Simulation summary

a (100)-oriented Cu2Zn surface in C2/m, no. 12 (slab thickness = 11.8 Å) was studied in PBE, where its work function equals 4.27 eV.
When NbC (Fm-3m) is measured, the work function is 4.02 eV (298 K). Within PBEsol, the (001) surface of rock-salt NbC in Fm-3m (6.7 Å film) is found to have a work function of 3.47 eV.
The (100) surface of PdAuSn8 in C222 (6.6 Å film) was studied in LDA, where its work function equals 4.08 eV.
Within PBE, a (001)-oriented slab of Au4Ag (film thickness ~7 Å, {110}-oriented with respect to the parent cubic axes) is found to have a work function of 4.96 eV.
Within RPBE, the (100) surface of HfWTe8 in P422 (13.2 Å film) is found to have a work function of 4.65 eV.
As measured, PtSn4 (orthorhombic PtSn4, Ccce) has a work function of 4.7 eV (film, (010) face, photoemission secondary electron cut-off). a (110)-oriented PtSn4 surface in Ccce, no. 68 (slab thickness = 11.2 Å) was studied in PBE, where its work function equals 4.06 eV.
Within revPBE, a (111)-oriented slab of NiSi2 (about 12 Å thick, with vanadium in place of the outermost silicon) is found to have a work function of 3.16 eV.
a (110)-oriented B1 GdN surface (slab thickness = 8.7 Å) was studied in PBEsol, where its work function equals 2.43 eV.
Measurements on VO2 (P21/c) find a work function of 4.81 eV. The (100) surface of rutile VO2 in P42/mnm (6.8 Å film) was studied in PBE, where its work function equals 5.59 eV.
a (11-20)-oriented hR3-CaSi2 surface (slab thickness = 5.7 Å) was studied in PBEsol, where its work function equals 2.78 eV.
Within PBE+SOC, a (001)-oriented slab of HfSi2 (approximately 9 Å thick) is found to have a work function of 4.32 eV.
Within optB86b-vdW, a (101)-oriented slab of Th2Al (about 11 Å thick, with lanthanum in place of the outermost thorium) is found to have a work function of 3.08 eV.
a (010)-oriented Ni2GeSi surface in P21/m, no. 11 (slab thickness = 3.4 Å) was studied in PBE, where its work function equals 4.54 eV.
Within PBE, a (010)-oriented ZrTiC2 surface in Pmmn, no. 59 (slab thickness = 4.6 Å) is found to have a work function of 3.24 eV.
a (110)-oriented PtNiSi surface in F-43m, no. 216 (slab thickness = 9.7 Å) was studied in PBEsol, where its work function equals 5.13 eV.
Within PBEsol, a (100)-oriented TiNbGe2Si2 surface in C2, no. 5 (slab thickness = 6.5 Å) is found to have a work function of 4.34 eV.
Within LDA, a 2D form of ZrTiSe4 in P2/m, no. 10 (2L) is found to have a work function of 5.63 eV.
a (110)-oriented CsCl-type SiRu surface (slab thickness = 6.2 Å) was studied in RPBE, where its work function equals 4.73 eV.
a (100)-oriented Ni4GeSi surface in Pmn21, no. 31 (slab thickness = 7.5 Å) was studied in LDA, where its work function equals 5.03 eV.
a (111)-oriented Ag3Zn surface in Pm-3m, no. 221 (slab thickness = 11.5 Å) was studied in PBE, where its work function equals 4.48 eV.
Within PBEsol, a (001)-oriented MnGa surface in P213, no. 198 (slab thickness = 7.1 Å) is found to have a work function of 4.37 eV.
In experiments on Cu (Fm-3m), the work function is 4.65 eV (clean metal electrode). a (0001)-oriented 4H-Cu surface (slab thickness = 14.5 Å) was studied in PBEsol (remark: doubtful: the k-mesh, or the interpolation on it, may be too coarse), where its work function equals 4.96 eV.
When TaN (phase not stated) is measured, the work function is 4.3 eV (film, approximate, gate metal). a (11-20)-oriented theta-TaN surface in P-6m2, no. 187 (slab thickness = 7.4 Å) was studied in PBE, where its work function equals 4.42 eV.
A sheet of FeCoTe2 (under +0.75% of biaxial strain in its plane) was studied in RPBE (remark: doubtful), where its work function equals 3.55 eV.
Experimentally, Y (P63/mmc) has a work function of 3.07 eV (thermionic). The (11-20) surface of hcp Y in P63/mmc (9.0 Å film) was studied in PBEsol, where its work function equals 3.04 eV.
a (0001)-oriented Mn3Sn surface in P63/mmc, no. 194 (slab thickness = 8.5 Å) was studied in PBE, where its work function equals 4.43 eV.
Within PBEsol, the (10-10) surface of RhCo2 in P-3m1 (6.8 Å film) is found to have a work function of 4.41 eV.
a (11-20)-oriented TaVC surface in P3m1, no. 156 (slab thickness = 6.1 Å) was studied in PW91, where its work function equals 3.63 eV.
As measured, K (bcc, Im-3m) has a work function of 2.15 eV (thermionic). Within revPBE, a (111)-oriented K surface in Im-3m, no. 229 (slab thickness = 16.6 Å) is found to have a work function of 0.82 eV.
Within PBEsol, a (11-20)-oriented WC-type ZrS surface (slab thickness = 3.5 Å) is found to have a work function of 4.40 eV.
The (11-20) surface of HfZrN2 in P-6m2 (9.4 Å film) was studied in PBEsol, where its work function equals 3.86 eV.
The (010) surface of Ti5CN4 in Immm (8.5 Å film) was studied in PBE, where its work function equals 3.10 eV.